Calculated properties

In the lab, undoped Ga2Se3 (phase not stated) shows a band gap of 1.9 eV. Calculations on a chlorine atom occupying a selenium lattice site (ClSe) (3-fold site) in Ga2Se3 (space group I41md, tetragonal) (1 in 24) with PBEsol+D3 yield a calculated max. energy gap near EF of 1.635 eV and a calculated E_gap (HOMO-LUMO) of 0.000 eV.
Calculations on CrVO4-type TlPO4 with HSE06 yield a calculated max. energy gap near EF of 2.557 eV and a calculated E_gap (HOMO-LUMO) of 2.557 eV.
Calculations on a tellurium atom occupying an arsenic lattice site (TeAs) (site 1 of 2) in Ga3P2As (space group Pm, monoclinic) (12.5% Te) with HSE06 yield a calculated max. energy gap near EF of 1.977 eV and a calculated E_gap (HOMO-LUMO) of 0.000 eV.
With HSE06, we obtain for a neutral nitrogen-on-chlorine antisite defect (NCl) in H6CoN2Cl2 (space group Imma, orthorhombic) (44-atom cell) (remark: doubtful: the run may have ended in a false, metastable or unconverged electronic or spin state) a calculated max. energy gap near EF of 2.688 eV, a calculated E_gap (HOMO-LUMO) of 2.688 eV and a highest spin magnetic moment among all atomic sites of 1.861 Bohr magnetons.
With HSE06, we obtain for a neutral O interstitial in CaFeTeO6 (space group P312) (27-atom cell) (remark: doubtful) a calculated max. energy gap near EF of 1.208 eV.
Calculations on a sheet of Mo2SSeTe2 with N12-SX yield a calculated max. energy gap near EF of 1.863 eV and a calculated E_gap (HOMO-LUMO) of 1.863 eV.
Calculations on Hf3PtSe8 (space group P-3m1, trigonal) with rev-vdW-DF2 yield a calculated max. energy gap near EF of 0.279 eV and a calculated E_gap (HOMO-LUMO) of 0.279 eV.
Calculations on a neutral vacant iridium site (VIr) in K2CuIrH6 (space group P-3m1, trigonal) (60-atom cell) with HSE06 yield a calculated max. energy gap near EF of 2.101 eV, a calculated E_gap (HOMO-LUMO) of 0.000 eV, a total spin moment ms of the cell of 1 Bohr magnetons and a highest spin magnetic moment among all atomic sites of 0.211 Bohr magnetons.
When HfSe2 (P-3m1) is measured, the band gap is 1.13 eV (n-type). Calculations on 1T-HfSe2 (space group P-3m1, trigonal) with HSE06+D3(BJ) yield a calculated max. energy gap near EF of 1.161 eV and a calculated E_gap (HOMO-LUMO) of 1.161 eV.
Measurements on SrSnO3 (perovskite, Pnma) find an optical gap of 4.06 eV. Calculations on SrSnO3 (space group R-3c, rhombohedral) with HSE06 yield a calculated max. energy gap near EF of 3.515 eV and a calculated E_gap (HOMO-LUMO) of 3.515 eV.
Experiment gives undoped CuGaSe2 (I-42d) a band gap of 1.6 eV. With HSE06, we obtain for a chromium atom occupying a copper lattice site (CrCu) in chalcopyrite CuGaSe2 (1 in 8) (remark: doubtful) a calculated max. energy gap near EF of 0.668 eV.
Calculations on Ga5AlSb6 (space group Pmm2, orthorhombic) with mBEEF yield a calculated max. energy gap near EF of 0.457 eV and a calculated E_gap (HOMO-LUMO) of 0.457 eV.
Calculations on a gallium atom occupying a silicon lattice site (GaSi) in MgSnSi2O7 (space group C2, monoclinic) (1 in 6) with vdW-DF2 yield a calculated max. energy gap near EF of 3.293 eV and a calculated E_gap (HOMO-LUMO) of 0.000 eV.
With r2SCANh, we obtain for a neutral selenium self-interstitial (Se_i) in Hg3Zn5S5Se3 (space group P3m1, trigonal) (48-atom cell) a calculated max. energy gap near EF of 0.977 eV and a calculated E_gap (HOMO-LUMO) of 0.977 eV.
With HSE06, we obtain for CsLaIn2Br6 (space group R3, rhombohedral) a calculated max. energy gap near EF of 3.612 eV and a calculated E_gap (HOMO-LUMO) of 3.612 eV.
In experiments on undoped BaSnO3 (cubic perovskite, Pm-3m), the band gap is 2.99 eV (single crystal, 297 K, indirect, optical transmission). With rev-vdW-DF2, we obtain for Ca substituting for Sn in cubic BaSnO3 (space group Pm-3m) (1 in 8) (remark: doubtful: the moment doesn't fit the electron count, so bands are partly filled on this k-mesh) a calculated max. energy gap near EF of 1.948 eV and a calculated E_gap (HOMO-LUMO) of 0.000 eV.
Calculations on WAlO4 (space group C2/m, monoclinic) with HSE06 yield a calculated max. energy gap near EF of 2.342 eV and a calculated E_gap (HOMO-LUMO) of 2.342 eV.
With PBEsol, we obtain for Cd2HgS3 (space group Cm, monoclinic) a calculated max. energy gap near EF of 0.513 eV and a calculated E_gap (HOMO-LUMO) of 0.513 eV.
With HSE06, we obtain for Pd substituting for Ir in Nb2Ir2GaBi (space group Fdd2) (1 in 8) a calculated max. energy gap near EF of 1.017 eV and a calculated E_gap (HOMO-LUMO) of 0.000 eV.
Calculations on a cadmium atom occupying an aluminum lattice site (CdAl) in Ag2AlBO4 (space group I-4, tetragonal) (1 in 4) with HSE06 yield a calculated max. energy gap near EF of 1.778 eV and a calculated E_gap (HOMO-LUMO) of 0.000 eV.
Measurements on undoped AgAlTe2 (chalcopyrite, I-42d) find a band gap of 2.27 eV (300 K). Calculations on an iridium atom occupying a silver lattice site (IrAg) in AgAlTe2 (space group I-42d, tetragonal) (1 in 10) with r2SCAN yield a calculated max. energy gap near EF of 0.466 eV and a calculated E_gap (HOMO-LUMO) of 0.466 eV.
With HSE06, we obtain for a bromine atom occupying a selenium lattice site (BrSe) in Cd6S5Se (space group P2/m, monoclinic) (1 in 4) a calculated max. energy gap near EF of 0.970 eV and a calculated E_gap (HOMO-LUMO) of 0.000 eV.
As measured, undoped GeBi4Te7 (layered, alternating Bi2Te3 quintuple and GeBi2Te4 septuple layers, PbBi4Te7 type, P-3m1) has a band gap of 0.17 eV (single crystal, 23 K, ARPES). With HSE06, we obtain for Cd substituting for Bi (site 2 of 2) in GeBi4Te7 (space group P-3m1) (1 in 12) a calculated max. energy gap near EF of 0.924 eV and a calculated E_gap (HOMO-LUMO) of 0.000 eV.
Calculations on a cadmium atom occupying a zinc lattice site (CdZn) in NaZnSeH (space group R-3m, rhombohedral) (1 in 8) with HSE06 yield a calculated max. energy gap near EF of 3.159 eV and a calculated E_gap (HOMO-LUMO) of 3.159 eV.
With LC-ωPBE, we obtain for a neutral indium-on-gadolinium antisite defect (InGd) in GdInO3 (space group Pnma, orthorhombic) (40-atom cell) a calculated max. energy gap near EF of 8.986 eV, a calculated E_gap (HOMO-LUMO) of 8.986 eV, a total spin moment ms of the cell of 49 Bohr magnetons and a highest spin magnetic moment among all atomic sites of 6.909 Bohr magnetons.
Measurements on MoTe2 (P63/mmc) find a band gap of 1.0 eV (2H, indirect, bulk). With DD-PBE0, we obtain for hexagonal MoTe2 a calculated max. energy gap near EF of 0.957 eV and a calculated E_gap (HOMO-LUMO) of 0.957 eV.
Calculations on a neutral vacant indium site (VIn) (site 1 of 2) in CsKIn2I4 (space group P2/m, monoclinic) (32-atom cell) with DD-RSH-CAM (remark: doubtful: the k-mesh, or the interpolation on it, may be too coarse) yield a calculated max. energy gap near EF of 2.973 eV.
With HSE06, we obtain for neutral hydrogen at an interstitial site (H_i) in RbLi2InCl6 (space group R-3, rhombohedral) (30-atom cell) a calculated max. energy gap near EF of 2.803 eV, a calculated E_gap (HOMO-LUMO) of 1.396 eV, a total spin moment ms of the cell of 1 Bohr magnetons and a highest spin magnetic moment among all atomic sites of 0.323 Bohr magnetons.
Calculations on a neutral vacant gold site (VAu) (site 1 of 2) in AuAsS4 (space group P-1, triclinic) (36-atom cell) with HSE06+D3(BJ) (remark: doubtful) yield a calculated max. energy gap near EF of 1.318 eV.
Calculations on Ga14PbAl10N25 (space group P1, triclinic) with SOGGA11-X yield a calculated max. energy gap near EF of 2.500 eV, a calculated E_gap (HOMO-LUMO) of 2.355 eV and a highest spin magnetic moment among all atomic sites of 0.178 Bohr magnetons.
With HSE06, we obtain for a neutral vacant sulfur site (VS) in a sheet of Hf2TiS6 (36-atom cell) (remark: doubtful) a calculated max. energy gap near EF of 1.094 eV.
With HSE06, we obtain for a rubidium atom occupying a barium lattice site (RbBa) in Ba2OsHO6 (space group Cm, monoclinic) (1 in 10) (remark: not the ground state; doubtful) a calculated max. energy gap near EF of 1.158 eV.